Compound; Space group; System; Theory; Remark; Result; experimental value
Li2CN2; I4/mmm; (001) in-plane biaxial strain of -1.5%; PET-MAD-S 1.6 (machine-learned potential); -; mean atomic volume 11.4 Å³ per atom; unstrained Li2CN2 (I4/mmm): volume = 11.78 Å³/atom (diffraction)
RhIn3; Pm-3m; -; r2SCAN meta-GGA; doubtful; average DOS within approximately ±0.2 eV of the Fermi level 0.667 states/eV per atom; -
ZrIrSi3; I4mm; cell parameters taken from LaIrSi3; GGA-PBEsol; -; average DOS within approximately ±0.2 eV of the Fermi level 0.466 states/eV per atom; -
MgZn2O3; I4/mmm; uniaxially strained by -1.5% along [001]; GGA-PBEsol; -; "lowest zone-center optical phonon frequency (negative if imaginary) 126.2 cm^-1; directionally averaged lattice thermal conductivity κ_L at 300 K 11.82 W m⁻¹ K⁻¹; 300 K lattice thermal conductivity (LTC) transverse to the c axis 12.47 W m⁻¹ K⁻¹; lattice thermal conductivity (κ_xx + κ_yy + κ_zz)/3 at 300 K with one isotope per element 11.97 W m⁻¹ K⁻¹"; -
TiNiSi; F-43m; at 10 GPa; DFT-LDA; -; computed E_g^dir 1.240 eV; -
NaMoO2; R-3m; -; GGA-PBEsol; -; θ_D from elastic constants 613.3 K; -
Nb2C; P-3m1; -; BLYP; -; mean atomic volume 14.7 Å³ per atom; -
ScGaAlN3; P3m1; -; r2SCAN meta-GGA; -; computed energy band gap 1.75 eV; -